Simulation summary

crystal  symmetry  system  functional  remark  result  observed
monoclinic NaCd2GaSe3S  Cm, no. 8  -  r2SCANh  -  computed band gap 2.24 eV  -
tetragonal Co2Ni3Cu  P4/mmm, no. 123  -  r2SCAN meta-GGA  -  lattice constant a 2.462 Å; lattice constant c 10.60 Å; density 9.239 g/cm³; mean distance to the nearest neighbour 2.448 Å; mean distance from Ni to its 12 nearest neighbours 2.474 Å  -
rhombohedral TaMoC2  R3m, no. 160  -  r2SCAN meta-GGA  -  volume 10.8 Å³/atom  -
monoclinic AuGeAs2  C2/m, no. 12  -0.75% (010) biaxial strain  GGA-PBEsol  -  volume 19.4 Å³/atom  -
monoclinic Cu2ZnIn2Se4S  Cm, no. 8  -  HSE06 hybrid DFT  -  mean electron effective mass 0.11 m_e  -
orthorhombic TiNb2Pt  Ama2, no. 40  -  DFT-LDA  -  formation energy -0.56 eV/atom  -
double perovskite Ca3WO6  -  -1.2% (100) biaxial strain  GGA-PBEsol  -  volume 12.5 Å³/atom  unstrained Ca3WO6 (P21/c): volume 12.91 Å³/atom (diffraction)
tetragonal CaSiN2  I-42d, no. 122  -  GGA-PBEsol  -  formation energy -1.39 eV/atom  -
rhombohedral Pb3CdSnS5  R3m, no. 160  -  LC-ωPBE  -  computed smallest direct gap 4.551 eV  -
orthorhombic YScAg3  Cmcm, no. 63  -  r2SCAN-L  -  volume 21.0 Å³/atom  -
In2Sn  C2/m  -  SOGGA11  -  volume 27.6 Å³/atom  -
tetragonal FeNi5  P4/mmm, no. 123  -  MACE-MPA-0 (machine-learned potential)  -  shear modulus (Hill average) 91.10 GPa; Young's modulus (Hill average) 237.5 GPa; elastic constant C11 348.1 GPa; elastic constant C12 87.77 GPa; elastic constant C13 166.3 GPa; elastic constant C33 277.8 GPa  -
trigonal CaBi2O6  P-31m, no. 162  -  MACE-MPA-0 (machine-learned potential)  -  elastic constant C44 32.37 GPa; Poisson's ratio (Hill average) 0.306; longitudinal speed of sound in a polycrystal 4.393 km/s; transverse speed of sound in a polycrystal 2.321 km/s; elastic Debye temperature 310.5 K  -
zinc blende BP  -  -  CHGNet 0.3.0 (machine-learned potential)  -  volume 11.7 Å³/atom  volume 11.68 Å³/atom (diffraction)
monoclinic TiSn2Se6  C2/m, no. 12  -3% biaxial (001) strain at constant perpendicular cell length  r2SCAN+rVV10  -  computed band gap 0.00 eV  -
Hf4CB3  P4/mmm  -  r2SCAN meta-GGA  -  phonon-limited resistivity at 300 K 10.1 μΩ cm  -
hexagonal FrScSe2  P63/mmc, no. 194  -  SG4  -  computed band gap 1.20 eV  -
orthorhombic HfO2  Pca21, no. 29  under uniaxial strain of +1% in the [100] direction  PET-OMAD-S (machine-learned potential)  -  energy relative to the unstrained cell 1.036 meV/atom; uniaxial stress, positive in tension 3.076 GPa  -
tetragonal PdNiCu4  P4/mmm, no. 123  -  GGA-PBEsol  doubtful  electron-phonon coupling constant λ 0.127  -
Zn2SiO4-III  Pnma  -  r2SCAN meta-GGA  -  computed band gap 3.37 eV  Zn2SiO4 (willemite, R-3): band gap 5.4 eV
TlTeO3F  P21/m  -  r2SCAN+D3(BJ)  -  formation energy -1.19 eV/atom  -
Cd2Ge2PSbAs2  C2  -  SevenNet-l3i5 (machine-learned potential)  -  elastic Debye temperature 197.0 K  -
tetragonal ZrRh2Pd  P4/mmm, no. 123  -  r2SCAN meta-GGA  -  density 10.86 g/cm³; mean distance to the nearest neighbour 2.780 Å; lattice constant a 3.993 Å; lattice constant c 3.868 Å; mean distance from the Zr site to its 12 nearest neighbours 2.794 Å  -
triclinic Y2AlInBr8  P-1, no. 2  -  r2SCAN+rVV10  -  computed smallest direct gap 1.826 eV  -
hexagonal VS  P-6m2, no. 187  -  PET-OMAD-S (machine-learned potential)  -  formation energy -1.06 eV/atom  VS (B8, P63/mmc): formation enthalpy -188 kJ/mol (298 K)
monoclinic Al2Ga2GeSb2Te  C2, no. 5  -  DFT-LDA  -  volume 26.9 Å³/atom  -
alpha-NaN3  -  -  GGA-PBEsol  -  formation energy -0.18 eV/atom  NaN3 (R-3m): formation enthalpy 21.7 kJ/mol (298.15 K)
TiPtPd2  P4/mmm  on the lattice of HfPtPd2  r2SCAN meta-GGA  -  resistivity from phonons at 300 K (in the basal plane) 17.59 μΩ cm; resistivity from phonons at 300 K (along c) 16.61 μΩ cm; electron-phonon coupling constant λ 0.097; electrons' mean free path at 300 K 34.37 nm  -
L12 Pt3Ag  -  under uniaxial strain of -1.6% in the [001] direction  HSE06 hybrid DFT  -  volume 15.5 Å³/atom  unstrained Pt3Ag (Pm-3m): volume 14.83 Å³/atom (diffraction)
tetragonal Na2AsH  I4mm, no. 107  -  mTASK  -  hole mass (harmonic mean over directions) 0.957 m_e  -
CoNiZn2  P4/mmm  -  HSE06 hybrid DFT  -  bulk modulus 162 GPa  -
monoclinic CaV2O6  C2/m, no. 12  uniaxial strain ∥ [001]: +1%, transverse dimensions constant  GGA-PBEsol  doubtful: a control may not isolate what it is meant to, or may not be quite as described  computed band gap 2.83 eV  -